Calculated properties

formula  space group  system  theory  remark  result  lab value
Hf2O  No. 136  -  WC  -  density of states within about 0.2 eV of the Fermi level 0.434 states/eV per atom  -
GdPdBi  No. 129  -  DFT-PBEsol  -  computed band gap 0.00 eV  GdPdBi (F-43m): band gap 0.07 eV (polycrystal, thermal activation of resistivity above room temperature)
Lu2Cu2SrPbS6  No. 38  +1.5% [100] uniaxial strain  DFT-HSE06  -  computed band gap 2.55 eV  -
Rb3KZn2Pb2  Pm  on the lattice of Rb3KCd2Pb2  DFT-PBEsol  -  bulk modulus 9 GPa  -
Ba2Bi2O5  P21/c  -0.75% uniaxial strain along [010]  r2SCANh  -  computed smallest direct gap 3.002 eV  -
CoAlSi  Pnma  -  DFT-PBEsol  -  formation energy -0.53 eV/atom  -
ordered Sn0.25Ge0.125Si0.625  No. 44  -  DFT (LDA)  doubtful: it includes the strain energy of another functional's geometry  energy relative to the Amm2 order 10.94 meV/atom  -
CrPt4Ni3  No. 139  -2.4% [001] uniaxial strain  DFT-r2SCAN  -  computed band gap 0.00 eV  -
L10 FePt  P4/mmm  at 8 GPa  OFR2  -  volume 13.1 Å³/atom  FePt (P4/mmm) at ambient pressure: volume 13.70 Å³/atom (diffraction)
Ge2Si2C  No. 44  -  GFN1-xTB (tight binding)  -  volume 18.4 Å³/atom  -
Ni2CuSn4  No. 166  -  DFT-r2SCAN  -  volume 18.7 Å³/atom  -
LaZn2In  No. 51  -  DFT-r2SCAN  -  density of states within about 0.2 eV of the Fermi level 0.353 states/eV per atom; energy relative to the Cmcm structure 35.79 meV/atom  -
CdBAsO5  P3121  -  mBJ  -  computed band gap 4.26 eV  -
AgTlSiSe4  No. 82  -  DFT-PBEsol  -  lowest optical phonon at the zone centre (negative if imaginary) 43.62 cm⁻¹  -
MgLaAgGa2  No. 119  -  TPSS  -  formation energy -0.46 eV/atom  -
SrMnSn3  Pm-3m  -  DFT-r2SCAN  not the ground state  volume 27.8 Å³/atom  -
BaMgSeSO8  No. 146  2.5 GPa  DFT-r2SCAN  -  volume 12.7 Å³/atom  -
C2H6Cd  P21/c  -  MS1  -  mean electron effective mass 0.78 m_e  -
Rh4CuAl3  No. 166  +1% [1-100] uniaxial strain  DFT-PBEsol  -  volume 13.0 Å³/atom  -
Zr5Tl  No. 65  (010) biaxial strain, ε = +0.8%  DFT-r2SCAN  -  lattice constant a 4.497 Å; lattice constant b 13.78 Å; lattice constant c 4.451 Å; density 7.954 g/cm³; mean distance to the nearest neighbour 3.164 Å; shortest distance from Zr to its first shell of neighbours 3.164 Å  -
trirutile-type magnesium tantalate  -  -  DFT-PBEsol  -  volume 11.4 Å³/atom  volume 11.38 Å³/atom (diffraction)
C14H8O2  No. 14  -  HSE06+D3  -  computed band gap 3.36 eV  -
Au2ZnSiSe2Te2  No. 5  -  DFT-PBEsol  -  mean electron effective mass 0.24 m_e  -
Ti2V3Fe  No. 166  -  DFT (LDA)  -  volume 13.3 Å³/atom  -